With PBE+D3(BJ), we obtain for a neutral V_O center (site 2 of 6) in MgZn2O3 (No. 1) (24-atom host supercell, chemical potentials taken from the elemental phases) (remark: doubtful: it includes the strain energy of another functional's geometry) a formation energy of 4.48 eV.

Calculations on CsRbH2 (R-3m) with PBE yield a lattice constant a of 4.407 Å, a c-axis lattice parameter of 21.71 Å, a ρ_calc of 3.007 g/cm3, an average nearest-neighbor distance of 3.094 Å and a minimum nearest-neighbour distance of 3.065 Å.

Calculations on zinc-blende SiGe (F-43m) with PBE0@PBE yield a calculated direct band gap of 2.712 eV.

With PBE, we obtain for a C_N center (site 2 of 4) in YAl3N4 (No. 156) (1 in every 16 substituted) a net spin magnetic moment per cell of 1 μB and a maximum spin magnetic moment on a single atom of 0.279 μB.

Calculations on RhPt (No. 123) with PBEsol yield a volume per atom of 14.2 Å³/atom.

Measurements on WP (Pnma) find a volume of 14.39 Å³/atom (diffraction). With MACE-MPA-0 (machine-learned potential), we obtain for WP (No. 186) a volume per atom of 15.9 Å³/atom.

With PBEsol, we obtain for Ga2Al4PAs5 (No. 8) a lattice constant a of 14.78 Å, a lattice parameter b of 3.978 Å and a c-axis lattice parameter of 9.499 Å.

Calculations on a nanosheet of MoW3Se6Te2 with GLLB-SC yield an electron band mass of 0.40 mₑ.

With PBE, we obtain for Bi2Sb2Se3Te3 (Cm) (remark: doubtful) a reciprocal of the direction-averaged inverse hole effective mass of 0.441 mₑ.

Calculations on a B_Si center (next to 4 Si) in ordered Si0.5Ge0.375Sn0.125 (No. 156) (1 in every 16 substituted) with PBEsol yield a substitution energy of 0.78 eV.

Calculations on K3NaTe2 (P-4m2) with PBE yield a ρ_calc of 2.554 g/cm3, an average nearest-neighbor distance of 3.451 Å, a lattice constant a of 5.667 Å, a c-axis lattice parameter of 8.007 Å, an average distance d_avg from K to the 4 nearest atoms of 3.489 Å and an average distance d_avg from Na to the 4 nearest atoms of 3.412 Å.

Calculations on Cd5HgTe6 (No. 156) with PBE0@PBE yield a calculated width of the largest electronic gap close to E_F of 1.527 eV and a calculated energy gap between occupied and unoccupied states of 1.527 eV.

With PBE+D3(BJ), we obtain for BiSbTe3 (No. 10) a volume per atom of 32.7 Å³/atom.

With PBE, we obtain for Mg16In2Al3Sn3 (No. 1) (mid pair) (remark: doubtful: the cells may differ in a second way, such as a distortion that only some of them made, so their differences needn't come from the stated change) a pair interaction energy (negative = attractive) of -0.065 eV.

Calculations on a Si_P center in ZnGeP2 (No. 115) (1 in every 16 substituted) with PET-MAD-S 1.6 (machine-learned potential) yield a substitution energy of 1.23 eV.

Calculations on a slab model of the (100) surface of Ni2Ag3 (~8 Å thick, outermost Ag replaced by Au) with PBEsol yield a calculated E_gap of 0.00 eV.

With rev-vdW-DF2, we obtain for Si6Ge3CSn2 (No. 8) a calculated E_gap of 0.00 eV.

With revTPSS, we obtain for a (11-20) slab of ordered SnSe0.5Te0.5 (No. 166) (4.3 Å thick) (remark: doubtful: it includes the strain energy of another functional's geometry) a surface energy of 0.20 J/m².

Calculations on a (001) slab of Ga2Al2GeO8 (No. 12) (22.9 Å thick) with PBEsol yield a surface energy of 1.55 J/m².

Calculations on Co substituting for Fe in LiFeP (P4/nmm) (1 in 8) with PBEsol yield a N(E) within ~0.4 eV of E_F of 0.461 states/eV per atom.

Calculations on RbKPtCl6 (No. 216) with PBEsol yield a ρ_calc of 3.757 g/cm3, an average nearest-neighbor distance of 2.573 Å, a lattice constant a of 9.800 Å, an average distance d_avg from K to the 12 nearest atoms of 3.467 Å and an average distance d_avg from Rb to the 12 nearest atoms of 3.467 Å.

With PBEsol+U, we obtain for a (10-10) slab of RbFeMo2O8 (No. 164) (4.9 Å thick) a magnetic moment per atom of 0.42 Bohr magnetons per atom.

With PBEsol, we obtain for a neutral V_Ba center in BaHg (No. 221) (32-atom cell, Ba-rich growth conditions) a formation energy of 1.98 eV.

Calculations on a (010) slab of MgSiP2 (No. 33) (4.0 Å thick) with r2SCAN+rVV10 (remark: doubtful: it includes the strain energy of another functional's geometry) yield a surface energy of 0.81 J/m².